Calculated properties

PBE+U run on Cr3AlB6O15 [R3, no. 146] finished: net spin moment = 0.1 μB per atom
r²SCAN run on Mn3Co4CdO12 [Im-3, no. 204] finished: net spin moment = 0.9 μB per atom
revTPSS run on TiVO4 [I-4m2] finished: net spin moment = 0.2 μB per atom
PBE run on NiMn [P4/mmm, no. 123], under uniaxial strain of +0.75% in the [001] direction finished: net spin moment = 0.0 μB per atom
LDA run on L10 NiFe [P4/mmm, no. 123], under uniaxial strain of +0.75% in the [001] direction finished: net spin moment = 1.6 μB per atom [experiment: unstrained NiFe (alloy, Fm-3m): saturation moment per atom = 1.64 μB (magnetic induction)]
PBE run on Nb2MnFe3Si3 [Ima2, no. 46] finished: net spin moment = 0.8 μB per atom
PBEsol run on La2RuAlO6 [P4/mmm, no. 123], under an applied pressure of 1.5 GPa (remark: doubtful) finished: net spin moment = 0.0 μB per atom
LDA run on Mn3S2Se [I-4m2, no. 119], -1.2% (001) biaxial strain (remark: not the ground state) finished: net spin moment = 2.5 μB per atom
vdW-DF-C09 run on FeSnS3 [R3m, no. 160] (remark: not the ground state) finished: net spin moment = 0.3 μB per atom
PBE run on RuCoNi3Al5 [Amm2, no. 38], +3% strain along the [010] axis, no transverse cell relaxation finished: net spin moment = 0.1 μB per atom
PBEsol run on CaMnBi2 [P4/nmm], -3% biaxial strain in the (110) plane, other dimensions held finished: net spin moment = 0.0 μB per atom
PBE run on K3CoF6 [Fm-3m, no. 225], +3% (001) biaxial strain finished: net spin moment = 0.4 μB per atom
revTPSS run on Na2FeO3 [Cmc2_1, no. 36] finished: net spin moment = 0.0 μB per atom
HSE06 run on Ge2V2Te5 [P-3m1, no. 164], cell parameters taken from Ge2Sb2Te5 finished: net spin moment = 0.5 μB per atom
PBE run on ScMnCo [Amm2, no. 38], +1% (100) biaxial strain (remark: doubtful) finished: net spin moment = 0.3 μB per atom
PBEsol run on Mn3PtN [P-4m2, no. 115], -1.2% (001) biaxial strain finished: net spin moment = 0.0 μB per atom
r²SCAN run on L10 PtFe [P4/mmm], at 6 GPa finished: net spin moment = 0.0 μB per atom [experiment: PtFe (P4/mmm) at ambient pressure: net moment = 1.7 μB/atom]
PBEsol run on Fe2PtNi [P2/m, no. 10], under uniaxial strain of -1.5% in the [010] direction finished: net spin moment = 1.6 μB per atom
PBE run on T′-Nd2CuO4, -3% (001) biaxial strain finished: net spin moment = 0.8 μB per atom
PBE run on ZnVO2S [P4/mmm, no. 123] finished: net spin moment = 0.1 μB per atom
PBE+D3(BJ) run on VHfS4 [P2/m, no. 10] finished: net spin moment = 0.2 μB per atom
PBE run on orthorhombic PVO4 [Cmcm, no. 63], under uniaxial strain of -3.6% in the [100] direction (remark: not the ground state) finished: net spin moment = 0.3 μB per atom
r²SCAN run on Eu3PBi [P-6m2, no. 187] finished: net spin moment = 4.2 μB per atom
RPBE run on BiFeO3 [R3c, no. 161] (remark: not the ground state) finished: net spin moment = 0.7 μB per atom [experiment: BiFeO3 (perovskite): saturation moment per atom = 0.01 μB (in a saturating field, 5 K, weak ferromagnetism of canted antiferromagnet, epitaxial film, SQUID magnetometry)]
r²SCAN run on RbNiV2O7 [P2/c, no. 13] finished: net spin moment = 0.1 μB per atom
r2SCAN+rVV10 run on CrBr2 [P-3m1, no. 164], under an applied pressure of 3 GPa finished: net spin moment = 1.3 μB per atom
PBE+U run on Sr2InNiO5 [Ima2, no. 46] finished: net spin moment = 0.1 μB per atom
r²SCAN run on Cs4BiVCl12 [P-3m1, no. 164] finished: net spin moment = 0.0 μB per atom
PBEsol run on BaSr2Ru3O9 [P4/mmm], +1% biaxial strain in the (100) plane, other dimensions held (remark: doubtful) finished: net spin moment = 0.3 μB per atom
PBE+U run on K2Fe3TiF12 [C2/m, no. 12] finished: net spin moment = 0.2 μB per atom
r²SCAN run on SrCaRu2O6 [Imm2, no. 44] finished: net spin moment = 0.4 μB per atom
PBEsol run on MnNi2Zn [Pmmm, no. 47], [010]–[100] shear strain: +1.5% finished: net spin moment = 1.1 μB per atom